## Zr-W-Zn compound Zr₄WZn₃ in P4/mmm, no. 123, (110)-oriented surface, 9.5 Å thick
HSEsol results
remark: doubtful: it includes the strain energy of another functional's geometry
E_surf: 2.11 J m⁻²

## Ag₆AsPO₈ in R3, no. 146
DFT (PBEsol) results
CBM effective mass: 0.78 mₑ

## tricobalt boride (Co₃B) in Pnma, no. 62, (100)-oriented surface, 7.6 Å thick
r²SCAN+rVV10 results
density of states N(E) averaged over approximately E_F ± 0.2 eV: 0.740 states/eV per atom
electron spin polarization in an energy window around E_F: -51.56 %
largest on-site spin moment: 1.903 μ_B

## barium magnesium platinum silicide BaMg₂PtSi in I4mm, no. 107, Siᵢ⁰, 25-atom supercell
r²SCAN+SOC results
remark: doubtful: the average over energy may be far from the value at the Fermi level itself, and can even change the other way
density of states N(E) averaged over approximately E_F ± 0.4 eV: 0.375 states/eV per atom

## wurtzite manganese(II) telluride, (112̄0)-oriented surface, 8.9 Å thick
optB86b-vdW results
remark: not the ground state; doubtful: it includes the strain energy of another functional's geometry
E_surf: 0.46 J m⁻²

## Hf-Zr-Fe-Al compound Hf₂ZrFe₆Al₃ in Immm, no. 71
OFR2 results
calculated band gap E_g: 0.00 eV

## ordered Cd₀.₈₇₅Zn₀.₁₂₅Se₀.₆₂₅Te₀.₃₇₅ in Pm, no. 6, P(Se) (site 2 of 5), 1 out of 10
r²SCAN+rVV10 results
remark: doubtful: it includes the strain energy of another functional's geometry
energy of substitution: 2.04 eV

## Be2GeSiP4 in I-4, Sn substituting for P, 1 in 16
hybrid DFT (HSE06) results
calculated largest energy gap near the Fermi level: 0.339 eV
calculated E_LUMO − E_HOMO: 0.000 eV

## chalcopyrite ZGP
vdW-DF-cx results
calculated largest energy gap near the Fermi level: 1.191 eV
calculated E_LUMO − E_HOMO: 1.191 eV
lab value: band gap 2.0 eV (single crystal, absorption edge and electroreflectance)

## Ti-W-Al compound TiW₅Al₂ in P4̄m2, no. 115
BEEF-vdW results
density of states N(E) averaged over approximately E_F ± 0.4 eV: 0.566 states/eV per atom

## Ta-Nb compound Ta₂Nb₉ in C2/m, no. 12
hybrid DFT (HSE06) results
remark: doubtful: it includes the strain energy of another functional's geometry
enthalpy of formation: 0.00 eV/atom

## manganese mononitride (MnN) in I4/mmm, no. 139, B(N), 1 out of 16
DFT (r2SCAN) results
density of states N(E) averaged over approximately E_F ± 0.4 eV: 0.310 states/eV per atom
electron spin polarization in an energy window around E_F: -4.80 %
total magnetization of the cell: 1.061 μ_B
largest on-site spin moment: 3.525 μ_B

## iron silver copper oxide FeAgCuO₄ in C2/c, no. 15
DFT (PBEsol) results
density of states N(E) averaged over approximately E_F ± 0.4 eV: 0.499 states/eV per atom
electron spin polarization in an energy window around E_F: -42.83 %
largest on-site spin moment: 1.837 μ_B

## Mg2Mo3O8 in P63mc
HISS results
remark: doubtful: a label or description may not fit the structure that was computed
calculated largest energy gap near the Fermi level: 2.481 eV
calculated E_LUMO − E_HOMO: 2.481 eV

## Mn-Ga compound Mn₃Ga in Pm3̄m, no. 221
DFT (PBEsol) results
volume: 11.5 Å^3/atom

## high-temperature hexagonal barium monoaluminate, Pb(Al), x_Pb = 8.33%
r²SCAN+rVV10 results
total magnetization of the cell: 1 μ_B
largest on-site spin moment: 0.191 μ_B

## Sr-Rh-Cu compound Sr₃Rh₂Cu in R3̄c, no. 167, Cuᵢ⁰, 24-atom supercell
DFT (r2SCAN) results
density of states N(E) averaged over approximately E_F ± 0.4 eV: 0.551 states/eV per atom

## lanthanum osmium germanide LaOsGe₃ in I4mm, no. 107
r²SCAN+D3(BJ) results
density of states N(E) averaged over approximately E_F ± 0.2 eV: 0.366 states/eV per atom

## ordered Mg₀.₂₅Zn₀.₅Hg₀.₂₅Te in I4̄, no. 82
hybrid DFT (HSE06) results
enthalpy of formation: -0.63 eV/atom

## Pt-Ni-Al compound Pt₆Ni₂Al in C2/m, no. 12, (100)-oriented surface, 8.1 Å thick
r²SCAN+rVV10 results
remark: doubtful: it includes the strain energy of another functional's geometry
E_surf: 2.55 J m⁻²

## Ba-Mg compound Ba₈Mg in I4/mmm, no. 139, (100)-oriented surface, 14.2 Å thick
BEEF-vdW results
calculated band gap E_g: 0.00 eV

## CdCl2-type cobalt(II) chloride in R3̄m, no. 166, 2D sheet, 2-layer-thick film
DFT (PBEsol) results
largest on-site spin moment: 2.516 μ_B

## scandium aluminum nitride ScAl₅N₆ in P4̄m2, no. 115, Hᵢ⁰, 48-site supercell, all Δμ = 0 relative to the elemental phases
vdW-DF3-opt2 results
formation energy: 1.68 eV

## NbPO5 in P4/nmm, Sn substituting for Nb, 1 in 4
revTPSS results
calculated largest energy gap near the Fermi level: 3.184 eV
calculated E_LUMO − E_HOMO: 0.000 eV

## Ti3Mo3Al2 in R32, (10-10) surface, 8.1 Å film
DFT (r2SCAN) results
mean NN distance: 2.541 Å
geometric slab thickness excluding atomic radii: 6.752 Å
minimum interatomic distance: 2.432 Å

## Sc3NiGa2Al3 in P31m, Cd substituting for Ga, 1 in 6
r²SCAN+SOC results
density of states N(E) averaged over approximately E_F ± 0.4 eV: 0.328 states/eV per atom

## WC-type molybdenum mononitride in P6̄m2, no. 187, La(Mo), x_La = 25%
r²SCAN+rVV10+SOC results
density of states N(E) averaged over approximately E_F ± 0.4 eV: 0.343 states/eV per atom

## TiZr2TaSe8 in C2/m, neutral Se vacancy (site 4 of 4), 24-atom cell, from the pure elements
DFT (r2SCAN) results
remark: doubtful: it includes the strain energy of another functional's geometry
formation energy: 3.46 eV

## Cr in Im-3m, Co substituting for Cr, 12.5% Co
DFT (PBEsol) results
remark: doubtful
lattice parameter along the a axis: 2.816 Å
average of the 8 shortest interatomic distances from the doping site: 2.439 Å
atomic volume change ΔΩ/Ω_0: 0.164 %

## lithium hydrogen selenide (LiHSe) in Cc, no. 9, As(Se), 1 out of 24
HISS results
remark: doubtful: the result may have an error that comes from the set-up or the analysis
largest on-site spin moment: 0.102 μ_B

## hexagonal close-packed aluminum, (101̄1)-oriented surface, 10.9 Å thick
hybrid DFT (HSE06) results
workfunction: 4.12 eV
lab value: Al (Fm-3m): work function 4.1 eV (gate electrode metal)

## LiVSi₂O₆ clinopyroxene in C2/c, no. 15, (110)-oriented surface, 12.5 Å thick
DFT (r2SCAN) results
largest on-site spin moment: 1.608 μ_B